optPBE-vdW predicts that Sn3Pb2Si3 (space group P3m1) ((10-10) plane strained biaxially by +1%) (remark: doubtful: the k-mesh, or the interpolation on it, may be too coarse) has a volume of 32.4 Å³ per atom.
HSE06 predicts that Bi2O2Se (space group I4/mmm) has a volume of 18.4 Å³ per atom. In experiments on it, the volume is 18.49 Å³/atom (diffraction).
PET-MAD-S 1.6 (machine-learned potential) gives Ti2ZnN MAX phase a volume of 12.8 Å³ per atom.
PET-OMat-S (machine-learned potential) gives Cd3PCl3 (space group Pm) a volume of 32.3 Å³ per atom. Experiment gives Cd3PCl3 (P-3m1) a volume of 25.71 Å³/atom (diffraction).